{"compound": "CsO₃Cl", "space_group": "Pnma", "system": "under biaxial strain of +2.4% in the (001) plane", "method": "DFT-r2SCAN", "length of lattice vector a [Å]": 14.38, "lattice parameter b [Å]": 6.159, "unit-cell edge length c [Å]": 5.071, "ρ [g cm⁻³]": 3.201, "mean nearest-neighbour distance [Å]": 1.820, "d_min(Cs–first shell) [Å]": 3.144, "experiment": "unstrained CsO3Cl (R3m): density 3.57 g/cm³"}
{"compound": "InAlO₃", "space_group": "P6₃/mmc", "system": "at 6 gigapascals", "method": "GW (G0W0 from PBE)", "computed E_gap [eV]": 4.1}
{"compound": "KInS2", "space_group": "R-3m", "method": "DFT-PBE", "effective mass of electrons [m0]": 0.22}
{"compound": "2H-WSe2", "space_group": "P63/mmc", "system": "-1.2% uniaxial strain along [0001]", "method": "GFN1-xTB (tight binding)", "remark": "without LO-TO splitting", "highest phonon wavenumber at q = 0 (without LO–TO splitting) [cm⁻¹]": 311, "experiment": "unstrained WSe2 (P63/mmc): highest zone-centre phonon 310 cm⁻¹ (resonant Raman scattering)"}
{"compound": "RbTa₂O₅", "space_group": "Pmmn", "system": "same cell size and shape as RbV₂O₅", "method": "DFT-r2SCAN", "remark": "doubtful: a missing or small moment may come from starting with too little spin, or none", "computed E_gap [eV]": 0.0}
{"compound": "Pb₃ZrTi₂O₉", "space_group": "P3̄m1", "method": "MACE-MPA-0 (machine-learned potential)", "arithmetic mean of the Voigt and Reuss shear moduli [GPa]": 63.58, "Young's modulus (Voigt–Reuss–Hill average) [GPa]": 162.7, "single-crystal elastic constant C11 [GPa]": 228.8, "single-crystal elastic constant C12 [GPa]": 88.99, "single-crystal elastic constant C13 [GPa]": 67.70, "single-crystal elastic constant C33 [GPa]": 204.4}
{"compound": "Pd₂TeSe₃", "space_group": "Pc", "method": "rev-vdW-DF2", "V/N [Å^3/atom]": 21}
{"compound": "V₂NbN₃", "space_group": "P3̄m1", "method": "DFT-PBE", "remark": "doubtful: it includes the strain energy of another functional's geometry", "formation energy [eV atom⁻¹]": -0.9}
{"compound": "MgCdHgTe₃", "space_group": "P3m1", "method": "DFT-PBEsol", "formation energy [eV atom⁻¹]": -0.4}
{"compound": "TaRu", "space_group": "Pm3̄m", "system": "same cell size and shape as ZrRu", "method": "DFT (LDA)", "computed E_gap [eV]": 0.0}
{"compound": "CsCl-type TiFe", "method": "DFT-PBE", "V/N [Å^3/atom]": 13, "experiment": "volume 13.18 Å³/atom (diffraction)"}
{"compound": "LiCuO₂", "space_group": "C2/m", "method": "optB88-vdW", "computed smallest direct gap [eV]": 0.546}